body-centered cubic vanadium, (1 1 1)-oriented surface, 7.7 Å thick film; r²SCAN; average nearest-neighbor distance: 2.382 Å; z_max − z_min of the slab's atomic positions: 6.285 Å; shortest interatomic distance: 2.292 Å
ilmenite-type magnesium metagermanate; HSE; calculated largest energy gap near the Fermi level: 5.938 eV; calculated energy gap between occupied and unoccupied states: 5.938 eV [expt.: MgGeO3 (Pbca): optical gap = 5.68 eV (polycrystal, 295 K, diffuse reflectance)]
MgTiZn2 (Fm-3m), (110) surface, 11.1 Å film; HSE12; work function φ: 4.4 eV
Pb4Sn2S3Se3 (Pmm2), neutral Pb vacancy (site 2 of 4), 24-atom cell; r²SCAN; calculated largest energy gap near the Fermi level: 0.270 eV; calculated energy gap between occupied and unoccupied states: 0.000 eV
monoclinic HfSSe (#11), 2D slab, N = 2 layers; r²SCAN+D3(BJ); E_vac − E_VBM: 6.1 eV
hexagonal Hf2Fe3Sn (#194); PET-OMat-S (machine-learned potential); softest optical mode frequency at q = 0 (negative if unstable): 49.43 cm-1
tetragonal RhPtGa4 (#123), neutral Pt_{Rh}, supercell size: 48 atoms, reference: pure elements; optPBE-vdW (remark: doubtful: it includes the strain energy of another functional's geometry); E_f: -0.3 eV
monoclinic ScCu5Ga7 (#5), neutral C_{i}, simulation box of 26 atoms; r²SCAN; DOS within ~0.4 eV of E_F: 0.252 states/eV per atom